The (110) surface of Sr2OTe (No. 63) (12.2 Å film) was studied in LDA, where its ionization potential equals 4.56 eV. Experimentally, CuI (F-43m) has an ionisation energy of 5.2 eV. Within r2SCAN, the (110) surface of γ-CuI (No. 216) (10.5 Å film) is found to have an ionization potential of 4.81 eV. Within r²SCAN+rVV10, the (001) surface of CoAsTe (No. 198) (8.9 Å film) is found to have an ionization potential of 4.94 eV. The (001) surface of Na5GaGe2 (P21/m) (8.1 Å film) was studied in WC, where its ionization potential equals 2.23 eV. Within PBEsol, the (010) surface of SrInClBr2 (P21/m) (11.8 Å film) is found to have an ionization potential of 5.53 eV. The (100) surface of CuBiSF2 (Cmcm) (5.8 Å film) was studied in r2SCAN, where its ionization potential equals 6.10 eV. Within LDA, the (100) surface of Sn2ZrHfS8 (No. 119) (8.3 Å film) is found to have an ionization potential of 6.02 eV. Within HSE06+D3, a freestanding sheet of CaSb2F12 (No. 2) (1 layer) is found to have an ionization potential of 12.56 eV. Within r²SCAN+rVV10, the (001) surface of MgBaS2 (No. 62) (13.8 Å film) (remark: doubtful: the cell's symmetry or starting geometry may have kept it from a lower structure) is found to have an ionization potential of 5.83 eV. Within HISS, the (11-20) surface of CuRb2Cs3Sb2 (No. 166) (12.5 Å film) is found to have an ionization potential of 2.48 eV. The (100) surface of CuYOSe (No. 129) (5.8 Å film) was studied in HISS, where its ionization potential equals 4.11 eV. A sheet of LiCN4H2O (P-1) (2 layers) was studied in HSE12, where its ionization potential equals 6.65 eV. The (101) surface of Cs2TeCl4I2 (No. 139) (12.5 Å film) was studied in PBEsol, where its ionization potential equals 5.76 eV. The (001) surface of K2TiBr4I2 (C2/m) (12.5 Å film) was studied in TPSS, where its ionization potential equals 6.07 eV. Within HSE06, the (110) surface of Y2CuO4 (Cmce) (9.8 Å film) is found to have an ionization potential of 5.27 eV. The (11-20) surface of Hf2N2Se (No. 194) (5.4 Å film) was studied in HSE06, where its ionization potential equals 6.73 eV. The (11-20) surface of AlIrBaO6 (No. 149) (10.1 Å film) was studied in TM, where its ionization potential equals 5.58 eV. Within LDA, a sheet of Mo2STe3 (C2/m) (1 layer) (remark: doubtful) is found to have an ionization potential of 5.46 eV. The (001) surface of PaCs2F7 (No. 15) (7.0 Å film) was studied in r2SCAN, where its ionization potential equals 8.11 eV. The (11-20) surface of BaRhBiO6 (P312) (8.1 Å film) was studied in LDA, where its ionization potential equals 6.05 eV. Within HISS, a neutral manganese-site vacancy (VMn) in a sheet of MnTeMoO6 (36-atom cell) (remark: doubtful) is found to have an ionization potential of 8.33 eV. Within MGGAC, the (100) surface of WTi2CaO8 (No. 12) (10.5 Å film) is found to have an ionization potential of 7.27 eV. A freestanding sheet of Pt2S3Se (No. 8) (2 layers) was studied in rVV10 (remark: doubtful), where its ionization potential equals 6.01 eV. Within r²SCAN+D3(BJ)-ATM, a freestanding sheet of ZrS2Br2 (No. 12) (1 layer) is found to have an ionization potential of 6.41 eV. Within r²SCAN-L, the (110) surface of ZnMgSi2O6 (No. 15) (12.9 Å film) is found to have an ionization potential of 6.85 eV. In experiments on ZrS1.5Se0.5 (alloy, P-3m1), the ionisation energy is 6.74 eV ((001) face, photoemission threshold). Within rVV10, a freestanding sheet of Zr2S3Se (No. 31) (1 layer) is found to have an ionization potential of 6.23 eV. Within r2SCAN, the (11-20) surface of InScTe2 (No. 166) (10.4 Å film) is found to have an ionization potential of 3.99 eV. The (11-20) surface of In2Al2AsSb3 (P3m1) (4.4 Å film) was studied in EV93, where its ionization potential equals 4.93 eV. Within v2-sregTM, the (11-20) surface of HgAsP (No. 160) (8.7 Å film) is found to have an ionization potential of 4.68 eV. The (10-11) surface of MgGeO3 ilmenite (16.4 Å film) was studied in vdW-DF-cx, where its ionization potential equals 6.01 eV. A freestanding sheet of CdCl2 (No. 166) (3 layers) was studied in rev-vdW-DF2, where its ionization potential equals 8.10 eV. Within HSEsol, a sheet of Hf5SSe9 (Cm) (2 layers) is found to have an ionization potential of 6.18 eV.